{"compound": "2H beta-gallium selenide", "system": "2D sheet, 1 monolayer", "observed": "GaSe (P-6m2): ionisation energy = 5.4 eV (ultraviolet photoemission in ultrahigh vacuum)", "method": "LDA", "ionisation energy [eV]": 5.90}
{"compound": "Li2MnFeO4", "space_group": "Pmm2", "method": "PBEsol", "cell parameter a [Å]": 2.779, "b lattice parameter [Å]": 4.035, "lattice parameter c [Å]": 5.820}